Computed values

Task: estimate the HSE06 hybrid DFT result for Sc3Au2Zn [P4/mmm].
Answer: formation energy from the elements -0.71 eV/atom

Q: What does rVV10 give for Hf3Se2Te4 [P-3m1]?
A: The formation energy from the elements is -0.92 eV/atom.

Task: estimate the r²SCAN0 result for sinoite (Si$_2$N$_2$O) (applied [001]–[100] shear of +3.38%).
Answer: calculated E$_{gap}$ 7.63 eV

Task: estimate the DFT-LDA result for Mg$_4$TeSe$_3$ [Pm$\bar{3}$m] (+2% biaxial strain in (111), no Poisson relaxation).
Answer: calculated lowest direct bandgap 0.937 eV

Q: What does HISS give for VCu$_3$ [Pm$\bar{3}$m] (same cell size and shape as VIr$_3$) (remark: without LO-TO splitting)?
A: The highest phonon wavenumber at q = 0 (without LO–TO splitting) is 248 1/cm.

Q: What does r2SCAN meta-GGA give for Ti$_3$Ag [P6$_3$/mmc] (remark: doubtful: the cell and its end members may not have kept one structure)?
A: The mixing energy relative to Ti and Ag in the P63/mmc structure is 130.4 meV atom⁻¹.

Task: estimate the r2SCAN meta-GGA result for CaO$_2$ [Immm].
Answer: calculated E$_{gap}$ 2.47 eV

Task: estimate the r2SCAN meta-GGA result for ScBa2TaO6 [Amm2].
Answer: atomic volume 14.1 Å³/atom

Q: What does Hartree-Fock give for chalcopyrite MgGeAs$_2$ (at 4.5 GPa)?
A: The atomic volume is 24.0 Å³/atom.

Q: What does MACE-MPA-0 (machine-learned potential) give for RhAuSn$_2$ [P$\bar{3}$m1]?
A: The B$_0$ is 100 GPa.

Task: estimate the TM result for BaSrNi$_2$O$_6$ [Fm$\bar{3}$m] (remark: doubtful).
Answer: atomic volume 11.5 Å³/atom

Q: What does r2SCAN meta-GGA give for LuNiSiN [P4/nmm]?
A: The formation energy from the elements is -1.22 eV/atom.

Task: estimate the HSE06 hybrid DFT result for Ba$_2$FeTaO$_6$ [Fm$\bar{3}$m] (remark: not the ground state).
Answer: calculated E$_{gap}$ 2.89 eV

Q: What does DFT (PBEsol) give for InAl3SbAs3 [P3m1]?
A: The atomic volume is 25.6 Å³/atom.

Task: estimate the r²SCAN-L result for PtIn$_2$ [Fm$\bar{3}$m] ((111)-plane biaxial strain: +2.4%).
Answer: electronic DOS in a window of about ±0.2 eV centered on the Fermi energy 0.399 states/eV per atom, mean Fermi speed 10.86 10⁵ m/s and mean in-plane stress σ$_∥$ (positive = tensile) 2.643 GPa

Q: What does DFT-LDA give for Mo$_2$AlRh [Cmmm]?
A: The formation energy from the elements is -0.20 eV/atom.

Q: What does DFT (PBEsol) give for Ta5V [P4/mmm] (+3% uniaxial strain along [110])?
A: The calculated E$_{gap}$ is 0.00 eV.

Q: What does r2SCAN meta-GGA give for HgZn$_2$Te$_3$ [P3m1]?
A: The atomic volume is 30.8 Å³/atom.

Task: estimate the r²SCAN+rVV10 result for PbHgSe$_2$ [R3m].
Answer: lowest optical phonon frequency at Γ (imaginary shown as negative) 15.60 1/cm

Q: What does HSEsol give for Mg$_3$CdS$_4$ [P$\bar{4}$3m] (-1.5% [001] uniaxial strain)?
A: The calculated E$_{gap}$ is 3.70 eV.

Task: estimate the DFT-LDA result for L12 ZrPt$_3$.
Answer: formation energy from the elements -1.07 eV/atom
As measured, ZrPt3 (P63/mmc) has a formation enthalpy of -1.43 eV/atom (298 K).

Q: What does r2SCAN meta-GGA give for tolovkite (IrSbS) [P213]?
A: The atomic volume is 18.7 Å³/atom.
In the lab, IrSbS (Pca21) shows a volume of 18.23 Å³/atom (diffraction).

Q: What does mBEEF give for BeZn$_3$SeTe$_3$ [Amm2]?
A: The formation energy from the elements is -0.56 eV/atom.

Task: estimate the DFT (PBEsol) result for InGaAs$_2$ [Cm].
Answer: formation energy from the elements -0.22 eV/atom

Task: estimate the HSE06+D3(BJ) result for Hf2TaSe4Te2 [P3m1] (-0.5% uniaxial strain along [1-100]).
Answer: atomic volume 23.8 Å³/atom

Q: What does r²SCAN+rVV10 give for Ni3Zn [Pm-3m]?
A: The electronic DOS in a window of about ±0.2 eV centered on the Fermi energy is 0.682 states/eV per atom, the mean Fermi speed is 3.388 10⁵ m/s, the electron spin polarization in an energy window around E$_F$ is -58.91 % and the highest spin magnetic moment among all atomic sites is 0.505 μB.

Q: What does DFT (PBEsol) give for CrCo2Al [Fm-3m] (-1% biaxial strain in the (001) plane)?
A: The lowest optical phonon frequency at Γ (imaginary shown as negative) is 232.6 1/cm.

Q: What does DFT (PBEsol) give for Ba$_3$SrO$_4$ [Pm$\bar{3}$m] (remark: without LO-TO splitting)?
A: The highest phonon wavenumber at q = 0 (without LO–TO splitting) is 218 1/cm.

Q: What does HSE06 hybrid DFT give for MgAlGaO$_4$ [Imma]?
A: The atomic volume is 9.9 Å³/atom.

Q: What does PET-OMAD-S (machine-learned potential) give for Mg$_2$InGa$_3$O$_8$ [R$\bar{3}$m] (remark: without LO-TO splitting)?
A: The highest phonon wavenumber at q = 0 (without LO–TO splitting) is 643 1/cm.

Q: What does PET-OMat-S (machine-learned potential) give for Ba2AuP [Fm-3m]?
A: The isotropic shear modulus μ (Hill approximation) is 18.47 GPa, the Young's modulus (Voigt–Reuss–Hill average) is 47.39 GPa, the C$_{11}$ is 75.56 GPa, the C$_{12}$ is 16.82 GPa, the C$_{44}$ is 13.42 GPa and the Poisson's ratio (Voigt–Reuss–Hill average) is 0.283.

Task: estimate the r²SCAN+rVV10 result for Rb$_2$GeF$_4$Br$_2$ [I4/mmm].
Answer: atomic volume 24.1 Å³/atom